Simulation summary

Formula	Space group	Case	measured	Theory	Result
rhombohedral MoO3	R-3	temperature: 300	-	r²SCAN	lattice thermal conductivity along c at 300 K by the Boltzmann equation in r2SCAN 4.26 W/(m K)
pyrochlore Lu2Ge2O7	Fd-3m	temperature: 300	-	r²SCAN	lattice thermal conductivity along c at 300 K by the Boltzmann equation in r2SCAN 4.02 W/(m K)
rhombohedral CuIrO2	R-3m	temperature: 300	-	r²SCAN	lattice thermal conductivity along c at 300 K by the Boltzmann equation in r2SCAN 57.74 W/(m K); rise in the lattice thermal conductivity in r2SCAN at 300 K with one isotope of each element 6.1 %
G-Nd2Si2O7	-	temperature: 300	Nd2Si2O7 (P41): thermal conductivity 1.2 W/(m K) (polycrystal, 295 K, steady-state thermoreflectance)	r²SCAN	lattice thermal conductivity along c at 300 K by the Boltzmann equation in r2SCAN 1.54 W/(m K)
half-Heusler HfPtGe	-	temperature: 300	-	r²SCAN	lattice thermal conductivity along c at 300 K by the Boltzmann equation in r2SCAN 18.57 W/(m K); rise in the lattice thermal conductivity in r2SCAN at 300 K with one isotope of each element 3.1 %
orthorhombic CsSn3BiSb2	Pnma	temperature: 300	-	r²SCAN	lattice thermal conductivity along c at 300 K by the Boltzmann equation in r2SCAN 0.19 W/(m K)
orthorhombic Cs2ZnPb	Cmcm	temperature: 300	-	r²SCAN	lattice thermal conductivity along c at 300 K by the Boltzmann equation in r2SCAN 0.39 W/(m K)
monoclinic Al4Ti3O12	C2/m	temperature: 300	-	r²SCAN	lattice thermal conductivity along c at 300 K by the Boltzmann equation in r2SCAN 4.53 W/(m K)